Simulation summary

| compound | space group | system | method | remark | result | experimental value |
|---|---|---|---|---|---|---|
| Ti3MoSe8 | P-6m2 | - | rVV10 | - | V/N 22 Å^3/atom | - |
| Sc3YAl2N6 | Cm | - | r²SCAN | - | mean bond length between the Y site and its 4 nearest neighbours 2.270 angstrom | - |
| PbBaZr2O6 | P4/mmm | -2% uniaxial strain along [100] | PET-MAD-S 1.6 (machine-learned potential) | - | strain energy 5.534 meV per atom; stress along the uniaxial loading direction (positive for tension) -6.209 GPa | - |
| wurtzite MgO | P63mc | -2.4% uniaxial strain along [1-100], other dimensions held | rigid-ion Morse (force field) | without LO-TO splitting | top zone-centre optical mode 630 cm⁻¹ | unstrained MgO (rocksalt, Fm-3m): highest zone-centre phonon = 396.5 cm⁻¹ (single crystal, 295 K, infrared reflectance) |
| WMoO6 | P4mm | -1.5% biaxial strain in the (001) plane, other dimensions held | GGA-PBE | without LO-TO splitting | top zone-centre optical mode 1039 cm⁻¹ | - |
| Ti2VCu3 | P3m1 | at 6 GPa | PET-MAD-S 1.6 (machine-learned potential) | - | V/N 13 Å^3/atom | - |
| Sr2MgWSe6 | I4/m | - | r²SCAN | - | calculated bandgap 0.0 eV | - |
| SnO2 (tin dioxide) | P42/nmc | - | SevenNet-l3i5+D3(BJ) (machine-learned potential) | - | V/N 12 Å^3/atom | SnO2 (P42/mnm): volume = 11.92 Å³/atom (diffraction) |
| AlIn2GaAs4 | P-42m | +0.8% uniaxial strain along [001] | GGA-PBEsol | doubtful: the gap is so narrow that the bands may be inverted | orientationally averaged effective hole mass (harmonic average) 0.045 mₑ | - |
| NiCo2AgAl2 | P-4m2 | - | GGA-PBEsol | - | V/N 15 Å^3/atom | - |
| Ru2Ge3 | P-4c2 | +0.75% biaxial strain in the (001) plane | mBJ | doubtful: the gap is so narrow that the bands may be inverted | average electron effective mass 1.94 mₑ | - |
| GaAlN2 | P3m1 | +3% biaxial strain in the (0001) plane | GLLB-SC | - | orientationally averaged effective hole mass (harmonic average) 0.664 mₑ | - |
| 2H-tungsten diselenide | P63/mmc | -1.5% biaxial strain in the (0001) plane | GW (G0W0 from PBE) | - | calculated bandgap 1.3 eV | unstrained WSe2 (P63/mmc): band gap = 1.2 eV (indirect) |
| In6P5As | P-4m2 | - | GFN1-xTB (tight binding) | - | V/N 27 Å^3/atom | - |
| tetragonal silver tetraiodomercurate | - | +1.2% biaxial strain in the (001) plane | GFN1-xTB (tight binding) | - | V/N 38 Å^3/atom | unstrained Ag2HgI4 (I-4): volume = 36.01 Å³/atom (diffraction) |
| InGa2Al2As5 | I-4m2 | +2% biaxial strain in the (001) plane | GGA-PBEsol | - | calculated bandgap 0.4 eV | - |